Simulation summary

compound  symmetry  case  theory  remark  average volume per atom [Å3/atom]  expt.
CsScS₂  R3̄m  -  r2SCAN  -  26.0  -
C5H5NO3S  P21/c  at 4 GPa  rVV10  -  8.5  C5H5NO3S (P21/c) at ambient pressure: volume 10.26 Å³/atom (298 K, diffraction)
Ti₅Co₇  P3̄m1  -  EAM (force field)  -  13.7  -
Ta₄InSnC₂  P6̄m2  -  r2SCAN+SOC  -  15.6  -
SbCl₃  Ama2  -  rev-vdW-DF2  doubtful  32.9  -
UCuSn  P63/mmc  +3% biaxial strain in the (0001) plane  PBEsol  -  19.7  -
Sr₂GaTe₄  P2₁/m  -  PET-OMAD-S (machine-learned potential)  -  32.2  -
BaSe₂O  P4̄2₁m  -  r2SCAN  -  26.3  -
Li₂YScTe₄  Cmmm  -  PBEsol  -  25.9  -
CdSnTe₂  P4/mmm  -  GAM  -  33.9  -
K₂NaSmCl₆  Fm3̄m  -  SCAN+rVV10  -  29.4  -
wurtzite HgSe  P63mc  -  Stillinger-Weber (force field)  -  28.1  HgSe (F-43m): volume 27.98 Å³/atom (diffraction)
Ba₂Al₂O₅  P4/mmm  under 20 GPa  HSE06  -  11.8  -
Bi₃O₄Cl  P4/mmm  -  LAK  -  18.2  Bi3O4Cl (C2/c): volume 18.66 Å³/atom (293 K, diffraction)
KIn₆  Pm3̄m  -  PET-OMAD-S (machine-learned potential)  -  45.7  -
W2Ir3Co3  P-6m2  -  PBEsol  -  13.0  -
MoIr₃  P6₃/mmc  +1.5% uniaxial strain parallel to [11̄00]  r2SCAN  -  14.6  unstrained MoIr3 (P63/mmc): volume 14.29 Å³/atom (diffraction)
URh₂Ge₂  I4/mmm  -  LDA  -  16.5  -
Cu₆Sn  R3̄m  -  r2SCAN  -  13.0  -
UPdAs2  P4/nmm  -  PBEsol  -  18.1  -
Hf2Ta6SiGe3  C2  -  OFR2  -  16.9  -
LaZrNO₂  I2₁2₁2₁  -  MACE-MPA-0+D3(BJ) (machine-learned potential)  -  14.2  -
YAsTe  Pnma  -  PBEsol  -  24.1  -
C₁₀H₂₄Cu₂N₄O₈  P1̄  under 8 GPa  r2SCAN+D3(BJ)  not the ground state  6.7  C10H24Cu2N4O8 (P-1) at ambient pressure: volume 8.57 Å³/atom (123 K, diffraction)
rock-salt CaO  Fm-3m  +2.4% uniaxial strain along [110]  PBEsol  -  13.7  unstrained CaO (Fm-3m): volume 13.95 Å³/atom (298 K, diffraction)
Kr  Fm3̄m  under 2 GPa  r2SCAN+D3(BJ)  -  35.5  -
SrAg₂S₂  I4₁/amd  -0.75% uniaxial strain parallel to [100]  PBEsol  -  22.8  -
Ca₃OTe₂  P3̄m1  -  SevenNet-0 (machine-learned potential)  -  25.9  -
KNaTl₂Cl₈  I4̄  -1% uniaxial strain parallel to [100]  r2SCAN  -  28.5  -
Sc₂Rh₄Ag₂B  I4/mmm  -  r2SCAN  -  14.8  -
Mg2NiGaO6  R3  -  r2SCAN  -  9.5  -
Bi2Te3  C2/m  at 2 GPa  rev-vdW-DF2  -  32.0  Bi2Te3 (R-3m) at ambient pressure: volume 33.95 Å³/atom (diffraction)